Simulation summary

Within r2SCAN+rVV10, a two-dimensional crystal of SnZrO3 [R-3] (1-layer-thick film) is found to have a theoretical Eg (direct) of 3.735 eV.

Hg3Zn2SeTe4 [Imm2] was studied in HISS, where its theoretical Eg (direct) equals 0.865 eV.

a NaSnF2Br(010) slab [P2_1/m] (4.0 Å thin film) was studied in HSE12s, where its theoretical Eg (direct) equals 5.026 eV.

Within DFT (LDA), a sheet of ThOPo [P4/nmm] (2 layers) is found to have a theoretical Eg (direct) of 0.506 eV.

When bulk SrS (NaCl structure, Fm-3m) is measured, the smallest direct gap is 4.83 eV (2 K, at X). Within DFT (LDA), the (001) surface of rock-salt SrS [Fm-3m] (14.9 Å film) is found to have a theoretical Eg (direct) of 2.296 eV.

Within DFT (LDA), a sheet of HfZrSnS6 [R3] (1 layer) is found to have a theoretical Eg (direct) of 1.083 eV.

Within DFT-HSE06, an Ag2HgGeSSe3(010) slab [Cm] (4.1 Å thin film) is found to have a theoretical Eg (direct) of 2.811 eV.

a Ba2ZnNAs(010) slab [P2_1/m] (8.3 Å thin film) was studied in HISS, where its theoretical Eg (direct) equals 1.535 eV.

InGaS2 [Cm] was studied in r2SCAN+rVV10, where its theoretical Eg (direct) equals 2.349 eV.

Within DFT-HSE06, a Cd3HgSe4(010) slab [Pmn2_1] (14.9 Å thin film) is found to have a theoretical Eg (direct) of 1.547 eV.

Within DFT (LDA), a slab model of the (010) surface of silicon(IV) sulfide (thickness ~12 Å, Te replacing the outermost S atoms) is found to have a theoretical Eg (direct) of 1.880 eV.

Experiment gives bulk BaCrO4 (Pnma) an optical gap of 2.63 eV (at an unstated temperature). The (100) facet of barium chromate(VI) [I4_1/amd] (3.9 Å thin film) was studied in DFT-HSE06, where its theoretical Eg (direct) equals 4.556 eV.

a Cs2CaCd2S4(010) slab [C2/m] (4.2 Å thin film) was studied in r2SCAN+D3(BJ), where its theoretical Eg (direct) equals 2.245 eV.

Experiment gives bulk Y2S3 (monoclinic, P21/m) a band gap of 2.58 eV. a diyttrium trisulfide(010) slab [Pnma] (3.8 Å thin film) was studied in r2SCAN+D3(BJ), where its theoretical Eg (direct) equals 3.232 eV.

A two-dimensional crystal of HfPt3S8 [C2/m] (1-layer-thick film) was studied in r2SCAN+D3(BJ), where its theoretical Eg (direct) equals 1.330 eV.

Within TASK, a Ti2GeO6(001) slab [P4_2/mnm] (13.2 Å thin film) is found to have a theoretical Eg (direct) of 2.326 eV.